Computed values

- ordered CdS$_{0.6}$Se$_{0.4}$ (#160), (0001) in-plane biaxial strain of +1%: r²SCAN cell parameter a 4.269 Å, c 51.37 Å, density ρ 5.016 g/cm^3, average nearest-neighbor distance 2.573 Å, smallest first-neighbour distance of cadmium 2.547 Å, distance from Cd to its farthest first-shell neighbor 2.659 Å
- YGe$_2$InTe$_5$ (#156), (0001) in-plane biaxial strain of -3%: rev-vdW-DF2 cell volume per atom 29.0 A^3/atom
- B2 NaCl (#221): PET-OMat-S+D3(BJ) (machine-learned potential) cell volume per atom 20.2 A^3/atom [experiment: NaCl (Fm-3m): volume 22.19 Å³/atom (diffraction)]
- Zn$_4$Ag$_2$AuPt (#47): PET-OMat-S (machine-learned potential) (remark: doubtful: it relaxed to a cell whose proportions differ from the given one's by over 8%) E$_f$ -0.22 eV/atom
- InAlSb2 (F-43m): LDA (remark: doubtful: it includes the strain energy of another functional's geometry) E$_f$ -0.11 eV/atom
- wurtzite MgO (#186), (11$\bar{2}$0) in-plane biaxial strain of -3%: SCAN cell volume per atom 11.3 A^3/atom [experiment: unstrained MgO (Fm-3m): volume 9.34 Å³/atom (296 K, diffraction)]
- rock-salt SnSe: MACE-MPA-0 (machine-learned potential) (remark: doubtful: it includes the strain energy of another functional's geometry) E$_f$ -0.44 eV/atom [experiment: SnSe (Pnma): formation enthalpy -21.7 kcal/mol (298 K, hot-zone calorimetry)]
- Mo$_3$SiC$_4$ (#215): LDA computed bandgap 0.00 eV
- AgLi (#156), uniaxial strain ε = +1% along [11$\bar{2}$0]: PBE computed bandgap 0.00 eV
- Hf$_2$SrBaO$_6$ (#123), uniaxial strain ε = -0.5% along [001]: r²SCAN average electron effective mass 0.48 m₀
- Cu (#139): LDA electronic DOS in a window of about ±0.2 eV centered on the Fermi energy 0.295 states/eV per atom, average v$_F$ 11.04 10⁵ m/s
- MoSe$_2$, two-dimensional crystal, in-plane uniaxial ε = +2.4%, ⊥ shortest lattice translation: TPSS VBM depth below vacuum 5.42 eV